Computed values

- Mn3SnC (Pm-3m), -2.4% biaxial strain in the (111) plane: DFT-PBEsol near-Fermi-level density of states (DOS, window half-width ≈ 0.2 eV) 0.721 states/eV per atom, near-EF spin polarization -39.46 %, largest atomic spin magnetic moment 1.015 μB, average of the two in-plane principal stresses (tension taken as positive) -11.44 GPa [experiment: unstrained Mn3SnC (cubic antiperovskite, Pm-3m): ordered moment = 2.4 μB (powder, for Mn, neutron diffraction)]